Calculated properties

When Al3 Ta1 (Imm2, #44) is calculated with r2SCAN, the density of states within about 0.2 eV of the Fermi level is 0.355 states/eV per atom and the mean Fermi velocity is 7.138 10⁵ m/s.
When Al10 Ba10 Bi1 In1 (Pmm2, #25) ((001)-plane biaxial strain: +1.6%) is calculated with r2SCAN, the longest distance from Bi to its first shell of neighbours is 3.765 Å and the strain normal to the (001) plane is -0.758 %.
We ran PBE+D3(BJ) on Nb2 S5 Ta2 Te3 (Cm, #8) and found that its mean distance from the Nb site to its first shell of neighbours is 2.476 Å.
We ran PBE on Ag1 Li1 Pd2 (Fm3̄m, #225) (lattice parameters set to Pd₂AgCu values) (remark: doubtful) and found that its density of states within about 0.2 eV of the Fermi level is 0.347 states/eV per atom.
We ran PBEsol+D3(BJ) on Ba2 Cs1 I2 P1 (P6̄m2, #187) and found that its volume is 40 Å³ per atom.
We ran LDA on Al2 B2 Ga1 N5 (Cm, #8) and found that its calculated band gap is 3.0 eV.
We ran revTPSS on RuCo3Si8 (R-3m) (+2.4% biaxial strain in the (0001) plane) and found that its density of states within about 0.4 eV of the Fermi level is 0.399 states/eV per atom.
We ran PBEsol on A15 Cr₃Ge (remark: without LO-TO splitting) and found that its highest zone-center phonon frequency is 330 cm⁻¹.
When LaCo5Ga (P63/mmc) is calculated with PBE, the volume is 14 Å³ per atom.
Experiment gives SrTiO3 (Pm-3m) a density of 5.116 g/cm³ (cubic perovskite, X-ray density) and a = 3.905 Å. When cubic SrTiO₃ (Pm3̄m, #221) is calculated with PBE, the density is 5.007 g/cm³, the mean distance to the nearest neighbour is 2.130 Å, the lattice constant a is 3.933 Å and the mean distance from the Ti site to its 6 nearest neighbours is 1.967 Å.
We ran PBE on Rb2OsCl3Br3 (Fmm2) and found that its net magnetic moment is 0.2 μB per atom.
We ran PBE on Nd3Mn2Sn7 (Cmmm) and found that its volume is 26 Å³ per atom.
Experimentally, Si (diamond structure, Fd-3m) at ambient pressure has a band gap of 1.12 eV. We ran LDA on diamond-cubic Si (Fd3̄m, #227) (under 10 GPa pressure) and found that its calculated band gap is 0.4 eV.
When S4 Te2 Ti3 (P3̄m1, #164) is calculated with PBE+D3(BJ), the lattice constant a is 3.442 Å, the lattice constant c is 17.64 Å, the density is 4.835 g/cm³ and the mean distance to the nearest neighbour is 2.528 Å.
When As1 F1 Rb4 (R3̄m, #166) is calculated with PBEsol, the volume is 35 Å³ per atom.
When Li1 Se6 Ti3 (P3̄m1, #164) ((0001)-plane biaxial strain: -1.2%) is calculated with PBE+D3(BJ), the density of states within about 0.2 eV of the Fermi level is 0.407 states/eV per atom, the energy relative to the unstrained cell is 2.711 meV/atom and the mean in-plane stress, positive in tension is -1.779 GPa.
Measurements on BP (F-43m) find a smallest direct gap of 4.25 eV (film, photo- and electroreflectance). When cubic BP (+2.4% biaxial strain parallel to (001), zero out-of-plane strain) is calculated with GFN1-xTB (tight binding), the calculated smallest direct gap is 2.900 eV.
When Mg3HgTe4 (R3m) is calculated with r2SCAN+rVV10, the calculated band gap is 1.1 eV.
When W2MoS6 (P3m1) (+3% biaxial strain in the (0001) plane) is calculated with r2SCAN, the calculated smallest direct gap is 1.270 eV.
We ran HSEsol on In1 N3 Sc1 Y1 (P3m1, #156) (+2.4% [112̄0]/[0001] shear strain) and found that its calculated band gap is 2.2 eV.
We ran PBE on Al1 Cd1 In1 O4 (R3m, #160) (+6.75% [112̄0]/[0001] shear strain) and found that its mean distance to the nearest neighbour is 2.020 Å, its shortest distance from Cd to its first shell of neighbours is 2.176 Å and its longest distance from Cd to its first shell of neighbours is 2.209 Å.
When Ba2 O6 Ti1 Zr1 (Pmm2, #25) ((001)-plane biaxial strain: -2.25%) is calculated with PBE, the volume is 14 Å³ per atom.
When Eu1 Pr2 Se4 (I4̄2d, #122) is calculated with PBE+U, the lattice constant a is 9.082 Å and the lattice constant c is 9.069 Å.
When Hg1 Se1 Te1 Zn1 (Pmm2, #25) ((001)-plane biaxial strain: +4.5%) is calculated with PBE, the calculated band gap is 0.0 eV.